First-principles data

Within DFT-HSE06, a 2D sheet of MoSe2 (uniaxially strained in-plane by +2%, normal to a shortest lattice vector, remaining dimensions unchanged) is found to have a calculated energy gap of 1.93 eV.
CsLuCl4 (R-3m) was studied in WC, where its calculated energy gap equals 4.70 eV.
As measured, BiNiO3 (triclinic distorted perovskite, P-1) has a band gap of 1.1 eV (powder, soft X-ray emission and absorption). Within DFT-PBE, BiNiO3 (R3c) (non-spin-polarized) is found to have a calculated energy gap of 0.00 eV.
LaYAlGaO6 (R3) (biaxially strained by +3% in the (0001) plane) was studied in PBE0@PBE, where its calculated energy gap equals 6.11 eV.
When unstrained Ag2S (P21/c) is measured, the band gap is 1.03 eV. Within RPBE, Ag2S (Cmcm) (-1.5% biaxial (001) strain at constant perpendicular cell length) is found to have a calculated energy gap of 1.31 eV.
MgZnAl4O8 (F-43m) (biaxially strained by +0.75% in the (111) plane) was studied in HSE06@PBE, where its calculated energy gap equals 6.22 eV.
HfTa3NbC5 (I4mm) (-0.75% biaxial strain in the (100) plane) was studied in BLYP, where its calculated energy gap equals 0.00 eV.
Within DFT-PBEsol, β-CrPO4 (Cmcm) (remark: not the ground state) is found to have a calculated energy gap of 0.72 eV.